{"formula": "zinc aluminum selenide", "sg": "No. 166", "case": "ε_biax = +3% in the (0001) plane, all other strains zero", "xc": "rev-vdW-DF2", "hole conductivity effective mass (directional harmonic mean) [m0]": 0.749, "energy difference ΔE with respect to the unstrained lattice [meV atom⁻¹]": 15.47, "average in-plane normal stress (+ tensile, − compressive) [GPa]": 3.347}
{"formula": "LaYAl2O6", "sg": "No. 44", "case": "under an applied pressure of 9 GPa", "xc": "DFT (r2SCAN)", "remark": "doubtful", "hole conductivity effective mass (directional harmonic mean) [m0]": 1.053}
{"formula": "C16H12N8O2", "sg": "No. 2", "xc": "SOGGA", "hole conductivity effective mass (directional harmonic mean) [m0]": 3.627}
{"formula": "C22H2F10O2S3", "sg": "No. 2", "xc": "rVV10", "remark": "doubtful", "hole conductivity effective mass (directional harmonic mean) [m0]": 5.181}
{"formula": "YScTl2S4", "sg": "No. 10", "xc": "LDA (VWN)", "hole conductivity effective mass (directional harmonic mean) [m0]": 0.325}
{"formula": "C17H22O5S", "sg": "No. 1", "case": "under an applied pressure of 3 GPa", "xc": "rVV10", "remark": "doubtful", "hole conductivity effective mass (directional harmonic mean) [m0]": 3.596}
{"formula": "C3H6O", "sg": "No. 14", "case": "under an applied pressure of 1.5 GPa", "xc": "r²SCAN+rVV10", "hole conductivity effective mass (directional harmonic mean) [m0]": 4.718}
{"formula": "Sr2Se3", "sg": "P-1", "xc": "HISS", "remark": "doubtful", "hole conductivity effective mass (directional harmonic mean) [m0]": 0.778}
{"formula": "Pb2Zn3Te5", "sg": "R3m", "case": "at 3 GPa", "xc": "DFT (r2SCAN)", "hole conductivity effective mass (directional harmonic mean) [m0]": 0.372}
{"formula": "C2H6N4Se2", "sg": "No. 14", "case": "+0.5% biaxial strain parallel to (001)", "xc": "DFT-LDA", "hole conductivity effective mass (directional harmonic mean) [m0]": 1.389}
{"formula": "BiHBrI", "sg": "No. 156", "xc": "r²SCAN+D3(BJ)", "hole conductivity effective mass (directional harmonic mean) [m0]": 0.174}
{"formula": "In2SnF6", "sg": "No. 225", "xc": "DFT (r2SCAN)", "hole conductivity effective mass (directional harmonic mean) [m0]": 2.011}
{"formula": "γ-nickel(II) orthosilicate", "case": "+1% biaxial strain parallel to (001)", "xc": "DFT (r2SCAN)", "hole conductivity effective mass (directional harmonic mean) [m0]": 1.351, "largest local magnetic moment (spin contribution) [Bohr magnetons]": 1.666, "energy difference ΔE with respect to the unstrained lattice [meV atom⁻¹]": 2.119, "average in-plane normal stress (+ tensile, − compressive) [GPa]": 3.881, "experimental value": "unstrained Ni2SiO4 (Pnma): ordered moment 2.08 μB (for Ni, 2 K, neutron powder diffraction)"}
{"formula": "InGa4P2As3", "sg": "No. 44", "case": "-4.5% biaxial strain parallel to (001)", "xc": "DFT (PBEsol)", "hole conductivity effective mass (directional harmonic mean) [m0]": 0.118, "energy difference ΔE with respect to the unstrained lattice [meV atom⁻¹]": 36.41, "average in-plane normal stress (+ tensile, − compressive) [GPa]": -5.968}
{"formula": "K4NaLiB2P4", "sg": "No. 8", "xc": "DFT-LDA", "hole conductivity effective mass (directional harmonic mean) [m0]": 0.981}
{"formula": "Hf2RuPdP2", "sg": "No. 122", "xc": "DFT (PBEsol)", "hole conductivity effective mass (directional harmonic mean) [m0]": 0.385}
{"formula": "HfPt2S6", "sg": "C2/m", "xc": "vdW-DF-cx", "hole conductivity effective mass (directional harmonic mean) [m0]": 0.769}
{"formula": "tetragonal CaTiO3", "sg": "I4/mcm", "xc": "SCAN", "remark": "doubtful", "hole conductivity effective mass (directional harmonic mean) [m0]": 1.896}
{"formula": "Hg6TeS3Se2", "case": "two-dimensional structure", "xc": "DFT (r2SCAN)", "remark": "doubtful", "hole conductivity effective mass (directional harmonic mean) [m0]": 0.272}
{"formula": "rhombohedral tungsten disulphide", "case": "+1.5% shear deformation between [1-100] and [11-20]", "xc": "TASK", "hole conductivity effective mass (directional harmonic mean) [m0]": 0.683, "experimental value": "WS2 (single-layer 2H, P63/mmc): hole mass 0.45 m_e (monolayer, doped, 85 K, ARPES)"}
{"formula": "C10H10Br2N2Pd", "sg": "No. 12", "case": "-3% biaxial strain parallel to (100)", "xc": "rVV10", "remark": "doubtful", "hole conductivity effective mass (directional harmonic mean) [m0]": 2.694}
{"formula": "Sr2AgSb", "sg": "No. 225", "xc": "hybrid DFT (HSE06)", "remark": "doubtful: the gap is so narrow that the bands may be inverted", "hole conductivity effective mass (directional harmonic mean) [m0]": 0.078}
{"formula": "LiIn2Se3I", "sg": "No. 8", "xc": "DFT (PBEsol)", "hole conductivity effective mass (directional harmonic mean) [m0]": 1.048}
{"formula": "C11H15CuCl2N2O2", "sg": "No. 1", "case": "under an applied pressure of 2 GPa", "xc": "mTASK", "remark": "doubtful", "hole conductivity effective mass (directional harmonic mean) [m0]": 3.574}